PET-MAD (a learned potential that was trained on r²SCAN), at its own relaxed structure and not DFT's gives hexagonal HfB2 an atomic volume of 10 Å³/atom. Experiment gives HfB2 (P6/mmm) a volume of 9.90 Å³/atom (diffraction).

vdW-DF3-opt2 gives pyrite-type OsS2 [Pa-3, no. 205] an atomic volume of 15 Å³/atom. Experimentally, OsS2 (Pa-3) has a volume of 14.79 Å³/atom (diffraction).

SCAN predicts that monoclinic Ba2V4Te3O18 [C2/c, no. 15] has an atomic volume of 15 Å³/atom. In experiments on it, the volume is 15.09 Å³/atom (293 K, diffraction).

r²SCAN+rVV10, at 300 K with vibrations predicts that rhombohedral Bi2MnTe4 [R-3m, no. 166] has an atomic volume of 32 Å³/atom. Measurements on Bi2MnTe4 (R-3m) find a volume of 31.69 Å³/atom (diffraction).

HSEsol gives orthorhombic CsTmCdTe3 [Cmcm, no. 63] an atomic volume of 36 Å³/atom. When it is measured, the volume is 36.54 Å³/atom (293 K, diffraction).

revTPSS predicts that rutile MgF2 [P4_2/mnm, no. 136] has an atomic volume of 11 Å³/atom. When it is measured, the volume is 10.87 Å³/atom (diffraction).

HSE06+D3 predicts that tetragonal Ni3P has an atomic volume of 10 Å³/atom. When it is measured, the volume is 10.98 Å³/atom (diffraction).

B3LYP gives L21 Pd2TiIn an atomic volume of 17 Å³/atom.

r²SCAN+D3 predicts that thenardite-type Ag2SO4 has an atomic volume of 13 Å³/atom. In experiments on it, the volume is 13.40 Å³/atom (diffraction).

r2SCAN meta-GGA predicts that cubic CaZrO3 [Pm-3m, no. 221] has an atomic volume of 14 Å³/atom. Measurements on it find a volume of 12.99 Å³/atom (diffraction).

revTPSS gives BiCuOSe [P4/nmm] an atomic volume of 17 Å³/atom.

HSE06 hybrid DFT predicts that monoclinic RbPb2Cl5 [P2_1/c, no. 14] has an atomic volume of 29 Å³/atom.

HSE06+D3 predicts that Tl2SnS3 [C2/m] has an atomic volume of 26 Å³/atom. Experimentally, it has a volume of 27.15 Å³/atom (diffraction).

PBE+D3 predicts that hexagonal Yb2Ni12P7 [P-6, no. 174] has an atomic volume of 12 Å³/atom. Experimentally, it has a volume of 12.36 Å³/atom (diffraction).

MS2 gives type-II clathrate Na3Si17 an atomic volume of 20 Å³/atom.

r2SCAN meta-GGA predicts that orthorhombic Ba2In2Se5 [Pbca, no. 61] has an atomic volume of 32 Å³/atom. Experiment gives Ba2In2Se5 (Pbca) a volume of 30.57 Å³/atom (diffraction).